GGA-PBE run on CHfNV (space group No. 123), in the TiHfCN lattice finished: electronic DOS in a window of about ±0.2 eV centered on the Fermi energy = 0.707 states/eV per atom, mean Fermi speed = 3.892 10⁵ m/s, spin polarization near EF = 19.13 %
DFT-LDA run on Re3Rh5 (space group No. 25) finished: V/N = 13.7 A^3/atom
GGA-PBEsol run on Pd (palladium) (space group No. 166) finished: V/N = 14.6 A^3/atom [measured: Pd (Fm-3m): volume 14.71 Å³/atom (diffraction)]
GGA-PBE run on RhTi (space group No. 221), in the FeRh lattice finished: average nearest-neighbor distance ⟨dNN⟩ = 2.603 angstrom, mean bond length between the Ti site and its 8 nearest neighbours = 2.603 angstrom
EAM (force field) run on Au2CoCu (space group No. 12), ε_biax = +1% in the (100) plane finished: V/N = 14.5 A^3/atom
vdW-DF-cx run on C2GeSi (space group No. 187), uniaxially strained by +1% along [0001] finished: calculated band gap Eg = 1.24 eV
vdW-DF-C09 run on Mo3S8W (space group No. 44), ε_biax = +2% in the (010) plane finished: average electron effective mass = 0.63 mₑ
r²SCAN run on LaO7Si2Y (space group No. 5) (remark: doubtful: it includes the strain energy of another functional's geometry) finished: formation energy = -3.52 eV/atom